We ran r2SCAN+D3(BJ) on P substituting for Se (site 3 of 5) in Pt3TeSe5 (P3m1) (20% P) and found that its lattice parameter along the a axis is 3.745 angstrom, its doped-site bond distance d_avg, averaged over the 3 nearest neighbours is 2.418 angstrom and its change in average atomic volume is -3.298 %.
We ran r2SCAN on AlNaGe (P4/nmm, #129) and found that its lattice parameter along the a axis is 4.141 angstrom, its lattice parameter c is 7.340 angstrom, its theoretical density is 3.235 g cm⁻³, its ⟨d_NN⟩ is 2.772 angstrom and its shortest interatomic contact is 2.599 angstrom. Experimentally, AlNaGe (P4/nmm) has a = 4.163, c = 7.415 Å (anti-PbFCl type, single crystal, single-crystal XRD).
When substitutional Cl on the F site in α-CsHF2 (I4/mcm, #140) (1 in every 16 substituted) is calculated with PBEsol, the lattice parameter along the a axis is 6.189 angstrom, the lattice parameter c is 7.768 angstrom, the ⟨d_NN⟩ at the dopant site is 1.665 angstrom and the change in average atomic volume is 3.841 %.
When substitutional Te on the As site (next to 3 Al and 1 Ga) in AlGa2As3 (P21, #4) (1 in every 12 substituted) is calculated with r2SCAN, the lattice parameter along the a axis is 4.096 angstrom, the b-axis length is 6.619 angstrom, the lattice parameter c is 10.60 angstrom, the doped-site bond distance d_avg, averaged over the 4 nearest neighbours is 2.699 angstrom and the change in average atomic volume is 3.144 %.
We ran PBE on substitutional Te on the C site in Mo3C2P (R32, #155) (1 in every 8 substituted) and found that its lattice parameter along the a axis is 5.374 angstrom, its lattice parameter c is 9.096 angstrom, its doped-site bond distance d_avg, averaged over the 6 nearest neighbours is 2.560 angstrom and its change in average atomic volume is 6.612 %.
When substitutional Ti on the Sc site in Al2InScO6 (R3, #146) (1 in every 4 substituted) is calculated with PBEsol, the lattice parameter along the a axis is 5.121 angstrom, the lattice parameter c is 13.54 angstrom, the doped-site bond distance d_avg, averaged over the 6 nearest neighbours is 2.058 angstrom and the change in average atomic volume is -0.612 %.
When Fe substituting for Ru in FeSi-type RuSi (P213) (6.25% Fe) is calculated with PBE, the lattice parameter along the a axis is 4.721 angstrom, the doped-site bond distance d_avg, averaged over the 13 nearest neighbours is 2.668 angstrom and the change in average atomic volume is -0.980 %.
When NbTi5N6 (C2/m, #12) is calculated with PBEsol, the lattice parameter along the a axis is 13.06 angstrom, the b-axis length is 2.996 angstrom, the lattice parameter c is 5.999 angstrom, the theoretical density is 6.052 g cm⁻³, the ⟨d_NN⟩ is 2.092 angstrom and the conventional-cell β is 103.3 degrees.
When TaCrO4 (Cmmm, #65) is calculated with PBEsol, the lattice parameter along the a axis is 6.453 angstrom, the b-axis length is 6.557 angstrom, the lattice parameter c is 3.040 angstrom, the theoretical density is 7.667 g cm⁻³, the ⟨d_NN⟩ is 1.975 angstrom and the shortest interatomic contact is 1.971 angstrom.
We ran LDA on substitutional S on the C site (next to 2 Cr, 3 Ti and 1 V) in CrVTi4C4 (P-1, #2) (1 in every 12 substituted) and found that its lattice parameter along the a axis is 3.007 angstrom, its b-axis length is 5.195 angstrom, its lattice parameter c is 7.277 angstrom, its doped-site bond distance d_avg, averaged over the 6 nearest neighbours is 2.230 angstrom and its change in average atomic volume is 3.035 %.
When PbSnGe2S4 (Pm, #6) is calculated with rVV10, the lattice parameter along the a axis is 4.389 angstrom, the b-axis length is 3.938 angstrom, the lattice parameter c is 11.19 angstrom, the theoretical density is 5.145 g cm⁻³, the ⟨d_NN⟩ is 2.530 angstrom and the mean nearest-neighbour distance of S is 2.473 angstrom.
We ran PBE on InGaPAs (R3m) and found that its lattice parameter along the a axis is 4.143 angstrom and its lattice parameter c is 20.30 angstrom.
When Co (Fm-3m, #225) is calculated with PBE, the lattice parameter along the a axis is 3.517 angstrom, the theoretical density is 9.000 g cm⁻³, the ⟨d_NN⟩ is 2.487 angstrom and the shortest interatomic contact is 2.487 angstrom. Measurements on Co (Fm-3m) find a = 3.55 Å (β, fcc) and a density of 8.8 g/cm³ (fcc, 298 K).
When substitutional P on the O site (2-fold site) in MgSr2BaGe2O8 (P-3m1, #164) (1 in every 16 substituted) is calculated with PBE, the lattice parameter along the a axis is 5.693 angstrom, the lattice parameter c is 7.490 angstrom, the ⟨d_NN⟩ at the dopant site is 2.195 angstrom and the change in average atomic volume is 4.491 %.
When substitutional Al on the Zn site (site 1 of 4) in Zn4MnSe5 (Cm, #8) (1 in every 12 substituted) is calculated with r2SCAN, the lattice parameter along the a axis is 6.950 angstrom, the b-axis length is 4.012 angstrom, the lattice parameter c is 16.71 angstrom, the doped-site bond distance d_avg, averaged over the 4 nearest neighbours is 2.415 angstrom and the change in average atomic volume is -0.971 %.
We ran r2SCAN on P substituting for Se in MgHgSeTe (R3m) (1 in 7) and found that its lattice parameter along the a axis is 4.398 angstrom, its lattice parameter c is 21.91 angstrom, its doped-site bond distance d_avg, averaged over the 4 nearest neighbours is 2.484 angstrom and its change in average atomic volume is -1.260 %.
We ran PBE on substitutional S on the N site (site 8 of 8) in GeSn2N4 (Pm, #6) (1 in every 16 substituted) and found that its lattice parameter along the a axis is 8.797 angstrom, its b-axis length is 3.398 angstrom, its lattice parameter c is 8.625 angstrom, its doped-site bond distance d_avg, averaged over the 3 nearest neighbours is 2.458 angstrom and its change in average atomic volume is 4.706 %.
We ran PBE on TaHfSi (Amm2, #38) and found that its lattice parameter along the a axis is 4.470 angstrom, its b-axis length is 3.525 angstrom, its lattice parameter c is 13.38 angstrom, its theoretical density is 12.21 g cm⁻³, its ⟨d_NN⟩ is 2.773 angstrom and its shortest interatomic contact is 2.693 angstrom.
When substitutional Ga on the Si site (site 3 of 5) in PbSi5Ge6 (P3m1, #156) (20% Ga substitution) is calculated with PBE, the lattice parameter along the a axis is 4.044 angstrom, the lattice parameter c is 20.33 angstrom, the doped-site bond distance d_avg, averaged over the 4 nearest neighbours is 2.506 angstrom and the change in average atomic volume is 1.305 %.
When IrTiO4 (Cmmm, #65) is calculated with r2SCAN, the lattice parameter along the a axis is 6.425 angstrom, the b-axis length is 6.460 angstrom and the lattice parameter c is 3.064 angstrom.
We ran PBEsol on parkerite-type Bi2Rh3S2 and found that its lattice parameter along the a axis is 11.28 angstrom, its b-axis length is 8.307 angstrom, its lattice parameter c is 7.908 angstrom and its conventional-cell β is 133.3 degrees. When it is measured, a = 11.291, b = 8.378, c = 7.942 Å (parkerite-type monoclinic, room-temperature phase, 293 K, single crystal XRD, on the paper's own axes).
When Ti4CN (C2/m, #12) is calculated with PBE, the lattice parameter along the a axis is 9.842 angstrom, the b-axis length is 4.196 angstrom, the lattice parameter c is 8.391 angstrom, the theoretical density is 4.608 g cm⁻³, the ⟨d_NN⟩ is 2.075 angstrom and the conventional-cell β is 115.2 degrees.
When baddeleyite-type NbNO is calculated with PBE, the lattice parameter along the a axis is 4.996 angstrom, the b-axis length is 5.047 angstrom, the lattice parameter c is 5.212 angstrom, the theoretical density is 6.305 g cm⁻³, the ⟨d_NN⟩ is 2.009 angstrom and the conventional-cell β is 99.82 degrees. Measurements on it find a = 4.97, b = 5.033, c = 5.193 Å (298 K, X-ray diffraction, on the paper's own axes).
We ran PBEsol on Ga substituting for Al in MoSi2-type FeAl2 (I4/mmm) (1 in 18) and found that its lattice parameter along the a axis is 2.975 angstrom, its lattice parameter c is 8.454 angstrom, its doped-site bond distance d_avg, averaged over the 14 nearest neighbours is 2.713 angstrom and its change in average atomic volume is 0.039 %.
When a sheet of ZrTeSe is calculated with PBEsol, the lattice parameter along the a axis is 3.803 angstrom, the ⟨d_NN⟩ is 2.742 angstrom, the thickness d from the bottommost to the topmost atom is 3.728 angstrom, the average distance between Te and its 3 nearest neighbours is 2.881 angstrom and the average distance between Se and its 3 nearest neighbours is 2.676 angstrom.
When Cl substituting for Te in CdZn3S3Te (P3m1) (1 in 4) is calculated with r2SCAN, the lattice parameter along the a axis is 4.010 angstrom, the lattice parameter c is 13.37 angstrom, the doped-site bond distance d_avg, averaged over the 4 nearest neighbours is 2.704 angstrom and the change in average atomic volume is 0.324 %.
When PdSeS (P21/c, #14) is calculated with PBEsol, the lattice parameter along the a axis is 5.606 angstrom, the b-axis length is 5.698 angstrom, the lattice parameter c is 7.414 angstrom, the theoretical density is 6.100 g cm⁻³, the ⟨d_NN⟩ is 2.280 angstrom and the conventional-cell β is 91.27 degrees.
When substitutional Si on the As site in B3BiAsSb (P3m1, #156) (1 in every 4 substituted) is calculated with PBEsol, the lattice parameter along the a axis is 3.636 angstrom, the lattice parameter c is 8.963 angstrom, the doped-site bond distance d_avg, averaged over the 4 nearest neighbours is 2.105 angstrom and the change in average atomic volume is -0.710 %.
We ran LDA on a (110) film of PdHg (about 11 Å thick) and found that its lattice parameter along the a axis is 3.700 angstrom, its b-axis length is 4.224 angstrom, its ⟨d_NN⟩ is 2.771 angstrom and its thickness d from the bottommost to the topmost atom is 8.807 angstrom.
We ran PBE on Zn4CdMgO6 (P3m1, #156) and found that its lattice parameter along the a axis is 3.331 angstrom and its lattice parameter c is 16.32 angstrom.
We ran PBE on Zn6S5Se (Cm, #8) and found that its lattice parameter along the a axis is 20.18 angstrom, its b-axis length is 3.885 angstrom and its lattice parameter c is 6.722 angstrom.
When Al substituting for Zn in Hg3Zn3Se3Te2S (P31m) (1 in 9) is calculated with r2SCAN, the lattice parameter along the a axis is 7.363 angstrom, the lattice parameter c is 7.045 angstrom, the doped-site bond distance d_avg, averaged over the 4 nearest neighbours is 2.513 angstrom and the change in average atomic volume is 1.280 %.